DFT-HSE06 gives AlB5N4P2 (R3) (-1% biaxial strain parallel to (0001)) a strain perpendicular to the (0001) plane of 0.570 %.
DFT-r2SCAN gives F4MnTl2 (I4/mmm) a direction-averaged hole mass mh (harmonic mean) of 1.202 m₀ and a max. atomic spin moment ms of 4.600 μ_B.
HSE06+D3 predicts that bismuth oxide fluoride (BiOF) (R-3m) ([1-100], [0001] shear strain component = +4.5%) (remark: doubtful) has a direction-averaged hole mass mh (harmonic mean) of 1.642 m₀.
v2-sregTM gives FeGeNi6 (P4/mmm) (uniaxial strain ε = +1.6% along [001]) a magnetic moment of 0.72 μB/atom.
DFT-PBEsol gives C2GeSnTi2 (I-4m2) a V/N of 16.8 Å³ per atom.
DFT-PBEsol gives Co3Fe4Ni (I4/mmm) a formation energy from the elements of 0.01 eV atom⁻¹.
DFT-HSE06 gives CuPt6Zr (P4/mmm) (at 8 GPa) a computed Eg of 0.00 eV.
OFR2 predicts that AlNi3U2 (P63/mmc) (remark: doubtful: it includes the strain energy of another functional's geometry) has a formation energy from the elements of -0.32 eV atom⁻¹.
HSE12 gives Al2Bi2Ca (P63/mmc) a computed Eg of 0.29 eV.
MACE-MPA-0 (machine-learned potential) predicts that Al2CCd (P63/mmc) (with the lattice vectors of GaAl2C) has an elastic stiffness coefficient c44 of 26.43 GPa, a Hill-averaged Poisson ratio of 0.353, a polycrystalline longitudinal sound velocity of 5.954 km s⁻¹, a speed of sound (shear waves, polycrystal) of 2.841 km s⁻¹ and a Debye temperature ΘD from the average sound velocity of 397.8 K.
DFT-HSE06 predicts that Al3Rh3Si (R-3m) has a mean density of states in a window of roughly ±0.2 eV centred on EF of 0.452 states/eV per atom, a polycrystalline shear modulus in the Voigt-Reuss-Hill approximation of 55.19 GPa, a modulus of elasticity (Hill average) of 150.8 GPa, an elastic stiffness coefficient c11 of 303.6 GPa, an elastic stiffness coefficient c12 of 158.3 GPa and an elastic stiffness coefficient c13 of 116.9 GPa.
BEEF-vdW gives TaTiCo6 (Pmm2) a magnetic moment of 0.57 μB/atom.
PBEsol+SOC gives MnAu4Mg3 (I4/mmm) (+2.25% biaxial strain in the (001) plane) a mean density of states in a window of roughly ±0.2 eV centred on EF of 0.353 states/eV per atom, a max. atomic spin moment ms of 3.818 μ_B and a largest orbital moment magnitude on any atom of 0.037 μ_B.
Experimentally, unstrained Au2GaMg (P63/mmc) has a volume of 17.91 Å³/atom (297 K, diffraction). DFT-PBEsol predicts that Au2GaMg (P63/mmc) (+1% biaxial strain parallel to (11-20)) has a V/N of 18.2 Å³ per atom.
PBEsol+D3 gives AsCaHg (C2/m) (remark: doubtful: the gap is so narrow that the bands may be inverted) an electron effective mass of 0.18 m₀.
SevenNet-0 (machine-learned potential) gives CrNi2 (Fmmm) (remark: doubtful: it relaxed to a cell whose proportions differ from the given one's by over 8%) a formation energy from the elements of -0.07 eV atom⁻¹.
PBEsol+SOC gives TaCo2In (P4/mmm) a computed Eg of 0.00 eV.
PBEsol+DMFT predicts that Co3Fe3Mn (Fmm2) (uniaxial strain ε = +1.2% along [010]) has a highest long-lived on-site d-electron moment in the paramagnetic (PM) phase of 2.951 μ_B and a maximum instantaneous local moment of a d shell of 3.289 μ_B.
SCAN predicts that Ba2Sc2P2O (I4/mmm) (remark: doubtful: it includes the strain energy of another functional's geometry) has a formation energy from the elements of -1.91 eV atom⁻¹.
DFT-HSE06 predicts that SrAg2F8 (I422) has a computed Eg of 3.77 eV.
GFN1-xTB (tight binding) predicts that Rh8Cu (I4/mmm) (at 16 GPa) has a V/N of 13.2 Å³ per atom.
DFT-PBEsol gives LiLuNiSi (F-43m) a min. optical phonon freq. at Γ (imag. as negative) of 186.5 cm-1.
DFT-PBEsol predicts that Mg3Ga3Si2SbO14 (P321) has a formation energy from the elements of -2.33 eV atom⁻¹.
PET-OMat-S (machine-learned potential) gives Ru2CuAl (P4/mmm) a polycrystalline shear modulus in the Voigt-Reuss-Hill approximation of 83.66 GPa, a modulus of elasticity (Hill average) of 220.5 GPa, an elastic stiffness coefficient c11 of 361.1 GPa, an elastic stiffness coefficient c12 of 69.00 GPa, an elastic stiffness coefficient c13 of 176.1 GPa and an elastic stiffness coefficient c33 of 250.1 GPa.